Computed values

compound & space group & system & method & remark & result & measured \\
\hline
ordered Si$_{0.5}$Sn$_{0.5}$ & Pmma & - & DFT (LDA) & doubtful: the k-mesh, or the interpolation on it, may be too coarse & density of states N(E) averaged over approximately E$_{F}$ ± 0.2 eV 0.376 states/eV per atom; Fermi-surface average of v$_{F}$ 10.25 10⁵ m/s & - \\
LaIrGe$_{3}$ & I4mm & - & DFT-PBEsol & - & cell volume per atom 19.6 Å^3/atom & - \\
ordered In$_{0.75}$Ga$_{0.25}$Se & Pm & - & PET-MAD-S 1.6+D3(BJ) (machine-learned potential) & - & B$_{0}$ 31 GPa & - \\
Pt2GeSi & Pmn21 & -3% biaxial strain in the (001) plane & PET-MAD-S 1.6 (machine-learned potential) & - & energy relative to the unstrained structure 21.44 meV per atom; average in-plane stress (tensile positive) -7.508 GPa & - \\
PtPdNi$_{2}$ & C2/m & - & MACE-MPA-0 (machine-learned potential) & - & ΔH$_{f}$ 0.00 eV/atom & - \\
HfWO4 & Pc & at 4 GPa & DFT-PBE & - & density of states N(E) averaged over approximately E$_{F}$ ± 0.4 eV 0.323 states/eV per atom & - \\
ordered GaTe$_{0.5}$Se$_{0.5}$ & R3m & -0.75% (0001) biaxial strain & PBEsol+D3 & - & energy relative to the unstrained structure 1.101 meV per atom; average in-plane stress (tensile positive) -0.713 GPa & - \\
ordered HfSe$_{1.5}$S$_{0.5}$ & - & isolated sheet, uniaxial ε = -0.8% along the shortest lattice translation & DFT-PBE & - & CBM depth below vacuum 5.01 eV & - \\
FeNiB$_{2}$ & Amm2 & uniaxial strain ∥ [100]: +0.75% & DFT-PBE & - & magnetic moment per atom 0.29 μB per atom & - \\
ZrTi$_{2}$N$_{3}$ & Immm & ε$_{biax}$ = -3% in the (001) plane, all other strains zero & DFT-PBE & - & density of states N(E) averaged over approximately E$_{F}$ ± 0.2 eV 0.402 states/eV per atom; energy relative to the unstrained structure 40.87 meV per atom; average in-plane stress (tensile positive) -21.94 GPa & - \\
wurtzite InSb & - & [0001]–[11$\bar{2}$0] shear strain: +0.75% & DFT (r2SCAN) & doubtful: the gap is so narrow that the bands may be crossed or inverted & calculated minimum vertical band gap 0.054 eV & unstrained InSb (sphalerite, F-43m): band gap = 0.17 eV (300 K, direct) \\
K$_{2}$CaC$_{2}$O$_{6}$ & R$\bar{3}$m & -3% (10$\bar{1}$0) biaxial strain & r2SCAN+rVV10 & - & calculated minimum vertical band gap 5.135 eV & - \\
FeB-type ZrSi & - & - & DFT-PBEsol & - & density of states N(E) averaged over approximately E$_{F}$ ± 0.2 eV 0.266 states/eV per atom & - \\
Mg$_{14}$ZnGa & Amm2 & - & DFT-PBE & - & ΔH$_{f}$ -0.02 eV/atom & - \\
Ca$_{3}$HfZr$_{2}$O$_{9}$ & Cmmm & - & DFT-PBE & doubtful & hole effective mass (harmonic mean over directions) 1.346 m_e & - \\
Pt$_{3}$PdGe$_{4}$ & Pm & - & DFT-PBE & - & ΔH$_{f}$ -0.47 eV/atom & - \\
ordered Si$_{0.875}$Ge$_{0.125}$ & P$\bar{4}$3m & - & GFN1-xTB (tight binding) & - & cell volume per atom 22.3 Å^3/atom & - \\
YSc2InP4 & I4/mmm & - & DFT-PBEsol & - & ΔH$_{f}$ -1.08 eV/atom & - \\
Ti$_{2}$VSe$_{3}$Te$_{3}$ & P3m1 & - & PBE+D3(BJ) & - & cell volume per atom 22.5 Å^3/atom & - \\
ordered InP$_{0.5}$As$_{0.25}$Sb$_{0.25}$ & Cm & - & DFT-PBEsol & - & B$_{0}$ 56 GPa & - \\
In$_{5}$AlAs$_{6}$ & P3m1 & lattice parameters set to In$_{5}$AlP$_{6}$ values & DFT-PBE & - & mean nearest-neighbor separation 2.528 Å; mean distance d$_{avg}$ of the 4 nearest atoms from the As site 2.548 Å & - \\
Bi2Sb2S3Te3 & R3m & +1% biaxial strain in the (001) plane & hybrid DFT (HSE06) & - & calculated bandgap 0.54 eV & - \\
Ba$_{2}$MnVSb$_{4}$ & I$\bar{4}$m2 & - & DFT-PBEsol & not the ground state & cell parameter a 4.346 Å; lattice parameter c 24.16 Å; theoretical density 6.315 g/cm3; mean nearest-neighbor separation 2.970 Å; minimum first-shell distance around Ba 3.502 Å; maximum first-shell bond length around barium 3.546 Å & - \\
VCo$_{3}$N & Pm$\bar{3}$m & - & DFT-PBE & - & cell volume per atom 10.5 Å^3/atom & - \\
LaAsP$_{2}$ & C2/m & - & DFT (r2SCAN) & - & density of states N(E) averaged over approximately E$_{F}$ ± 0.2 eV 0.407 states/eV per atom & - \\
Pt$_{3}$Fe & P4/mmm & +1.2% (001) biaxial strain & PW91 & - & magnetic moment per atom 0.00 μB per atom & unstrained Fe0.25Pt0.75 (alloy, Fm-3m): saturation moment per atom = 0.94 μB (4.2 K, magnetization) \\
ZrS$_{2}$ & Pca2$_{1}$ & - & DFT (r2SCAN) & - & calculated minimum vertical band gap 1.490 eV & - \\
WMo3N4 & P-6m2 & -3% biaxial strain in the (0001) plane & MACE-MPA-0 (machine-learned potential) & - & energy relative to the unstrained structure 55.02 meV per atom; average in-plane stress (tensile positive) -31.56 GPa & - \\
ZnSn3 & P63/mmc & - & RPBE & doubtful: the k-mesh, or the interpolation on it, may be too coarse & density of states N(E) averaged over approximately E$_{F}$ ± 0.2 eV 0.455 states/eV per atom & - \\
MnSiN2 & Pna21 & +1% biaxial strain in the (010) plane, other dimensions held & PET-OMat-S (machine-learned potential) & - & energy relative to the unstrained structure 3.099 meV per atom; average in-plane stress (tensile positive) 4.423 GPa & - \\
ordered LiTa$_{0.5}$Nb$_{0.5}$O$_{3}$ & R$\bar{3}$ & -1% (0001) biaxial strain & DFT-PBE & - & hole effective mass (harmonic mean over directions) 1.825 m_e; energy relative to the unstrained structure 1.963 meV per atom; average in-plane stress (tensile positive) -2.506 GPa & - \\
LuYZrTa & Pmm2 & -0.75% biaxial strain in the (001) plane & DFT (r2SCAN) & - & cell parameter a 3.229 Å; lattice parameter b 5.108 Å; lattice parameter c 5.934 Å; theoretical density 9.095 g/cm3; mean nearest-neighbor separation 3.080 Å; minimum first-shell distance around Y 3.192 Å & - \\